First-principles data

crystal, symmetry, system, observed, functional, remark, result
YLuO3, Pm-3m, -, -, DFT (PBE), -, volume 14.6 Å³ per atom
Mg2CaAs2, P-3m1, -, -, RPBE, without LO-TO splitting, highest zone-center phonon frequency 275 cm⁻¹
NbLaSe4, I41/a, -3% biaxial strain in the (001) plane, -, PET-MAD-S 1.6 (machine-learned potential), -, volume 27.9 Å³ per atom
ZnCd2Te3, P3m1, P3m1 order with 17% unlike pairs, -, PBE+D3(BJ), doubtful: it includes the strain energy of another functional's geometry, energy relative to the P3m1 order with 33% unlike pairs 0.214 meV/atom
ZrGeO4, Cmmm, -, ZrGeO4 (I41/a): bulk modulus = 238 GPa (high-pressure angle-dispersive powder X-ray diffraction), MACE-MPA-0 (machine-learned potential), -, bulk modulus 196 GPa
ordered In0.5Ga0.5As0.25Sb0.75, Cm, -, -, DFT (PBEsol), -, shortest distance from Ga to its first shell of neighbours 2.474 Å; longest distance from Ga to its first shell of neighbours 2.674 Å
ordered Sn0.2Ge0.8O, I4/mmm, -, -, r2SCAN meta-GGA, doubtful: it includes the strain energy of another functional's geometry, formation energy -0.87 eV per atom
CaNb2O6, Pbcn, "+1.5% biaxial strain in the (001) plane, other dimensions held", -, PBE0@PBE, -, calculated smallest direct gap 6.599 eV
ordered In0.75Ga0.25Se0.75S0.25, P3m1, -, -, SevenNet-0+D3(BJ) (machine-learned potential), -, volume 27.5 Å³ per atom
rutile GeO2, P42/mnm, at 9 GPa, "GeO2 (P42/mnm) at ambient pressure: static permittivity = 14.5 (single crystal, in the basal plane, infrared reflectance)", DFT (PBEsol), -, static dielectric constant 12.7
AlAuAsI, R3m, +1.6% biaxial strain in the (0001) plane, -, GLLB-SC, -, calculated smallest direct gap 1.772 eV
Al3AsSb2, P3m1, +1.5% biaxial strain in the (11-20) plane, -, DFT (PBE), -, "energy relative to the unstrained cell 4.329 meV/atom; mean in-plane stress, positive in tension 1.660 GPa"
V2Hf2N3, R3m, -, -, MACE-MPA-0 (machine-learned potential), -, lowest optical phonon at the zone centre (negative if imaginary) 75.67 cm⁻¹
GeSi5C5Sn, Pm, -, -, DFT-LDA, -, density of states within about 0.4 eV of the Fermi level 0.113 states/eV per atom
SnSi5Ge6, P-4m2, +1.12% shear strain between [110] and [001], -, HSE06@PBE, -, calculated band gap 0.82 eV
Ta5Zr2HfSi4, Cmm2, -, -, MACE-MPA-0 (machine-learned potential), -, formation energy -0.62 eV per atom
Co3Mn9Ta4, P-6m2, -, -, DFT (PBE), -, largest spin moment on one atom 2.100 μB
Ta3Ir2Co6Al, Cm, at 3 GPa, -, vdW-DF-C09, -, volume 12.9 Å³ per atom
Bi2Hg3, P-3m1, -, -, RPBE, doubtful, density of states within about 0.2 eV of the Fermi level 0.497 states/eV per atom
ZrSSe, -, sheet, -, DFT (PBEsol), doubtful, electron affinity 5.18 eV
Mn3BN3, P4/mmm, on the lattice of Zn3BN3, -, DFT (PBEsol), -, mean distance to the nearest neighbour 1.830 Å; mean distance from the Mn site to its first shell of neighbours 2.161 Å
CsCl-type RuSc, -, -0.75% biaxial strain in the (001) plane, -, DFT (PBEsol), -, "density of states within about 0.2 eV of the Fermi level 0.908 states/eV per atom; mean Fermi velocity 5.203 10⁵ m/s; energy relative to the unstrained cell 1.647 meV/atom; mean in-plane stress, positive in tension -2.220 GPa"
ZrSi2O6, C222, at 4 GPa, -, BLYP, -, mean electron effective mass 0.58 electron masses
Rh2Sr3S7, I4/mmm, -, -, DFT (PBEsol), -, volume 20.6 Å³ per atom